First-principles data

| Formula | Symmetry | System | Theory | Remark | Result | measured |
|---|---|---|---|---|---|---|
| NaYBi6 | P4/mmm | external pressure of 6 GPa | RPBE | - | density of states within about 0.2 eV of the Fermi energy 0.443 states/eV per atom | - |
| Co5AgCu2 | Pm | +1.6% biaxial (100) strain at constant perpendicular cell length | GGA-PBE | - | density of states within about 0.2 eV of the Fermi energy 1.051 states/eV per atom; DOS spin polarization near EF -72.46 %; maximum local spin moment 1.745 μB; average in-plane stress (tensile positive) 5.364 GPa | - |
| Ti3Ni3GeSi2 | P-62m | external pressure of 12 GPa | GGA-PBE | - | density of states within about 0.2 eV of the Fermi energy 0.589 states/eV per atom | - |
| CrNbO4 | I-4m2 | - | TPSS | doubtful | density of states within about 0.2 eV of the Fermi energy 0.068 states/eV per atom; DOS spin polarization near EF 61.02 % | - |
| SrFe2GeO6 | P4/mmm | external pressure of 2 GPa | WC | - | density of states within about 0.2 eV of the Fermi energy 0.227 states/eV per atom; DOS spin polarization near EF -30.60 %; maximum local spin moment 2.380 μB | - |
| Ag2NiSn | Pm | - | r²SCAN | - | density of states within about 0.2 eV of the Fermi energy 0.356 states/eV per atom | - |
| BaCoSO | Cmcm | under uniaxial strain of +1.5% in the [010] direction | GGA-PBEsol | - | density of states within about 0.2 eV of the Fermi energy 0.641 states/eV per atom; maximum local spin moment 2.200 μB; energy difference ΔE with respect to the unstrained lattice 0.859 meV per atom; applied uniaxial stress (σ > 0 for tension) 1.021 GPa | unstrained BaCoSO (orthorhombic, BaZnSO type, Cmcm): ordered moment 2.75 μB (for Co, neutron powder diffraction) |
| MgSnAs2 | R3m | +3% [0001] uniaxial strain, lateral dimensions fixed | SCAN | doubtful | density of states within about 0.2 eV of the Fermi energy 0.058 states/eV per atom | - |
| VFeC | P3m1 | - | revPBE | - | density of states within about 0.2 eV of the Fermi energy 0.917 states/eV per atom; mean carrier speed at the Fermi energy 2.245 10⁵ m/s; DOS spin polarization near EF 21.15 %; maximum local spin moment 1.324 μB | - |
| LaLuFe2O6 | R32 | - | r²SCAN | - | density of states within about 0.2 eV of the Fermi energy 0.348 states/eV per atom; DOS spin polarization near EF -30.92 %; maximum local spin moment 3.730 μB | - |
| TiMoTe2Se2 | P-6m2 | - | DFT-LDA | - | density of states within about 0.2 eV of the Fermi energy 0.492 states/eV per atom | - |
| TaWSi4 | Cmmm | -2.25% uniaxial strain along [001] | DFT-LDA | - | density of states within about 0.2 eV of the Fermi energy 0.241 states/eV per atom | - |